| formula | symmetry | theory | result | experiment |
|---|---|---|---|---|
| Ga2ZnNi | P-3m1 | GGA-PBEsol | lowest ω_opt(Γ) (< 0 if imaginary) 116.2 cm^-1 | - |
| BaSi2 | P6/mmm | r2SCAN meta-GGA | enthalpy of formation -0.38 eV atom⁻¹ | BaSi2 (Pnma): formation enthalpy -140 kJ/mol (powder, Knudsen effusion vapour pressures) |